Simulation summary

* GaAlC (space group F-43m): MACE-MPA-0 (machine-learned potential) volume 13.3 Å3/atom
* In₄AsN₃ (space group #8): PET-MAD-S 1.6 (machine-learned potential) volume 18.3 Å3/atom
* tantalum niobium carbide (TaNbC₂) (space group #166), +1% uniaxial strain along [11-20]: PET-OMat-S (machine-learned potential) volume 11.4 Å3/atom
* 6H-zinc monoselenide, +1.5% uniaxial strain along [1-100]: PET-MAD-S 1.6 (machine-learned potential) volume 22.9 Å3/atom; vs measured: unstrained ZnSe (F-43m): volume 22.76 Å³/atom (diffraction)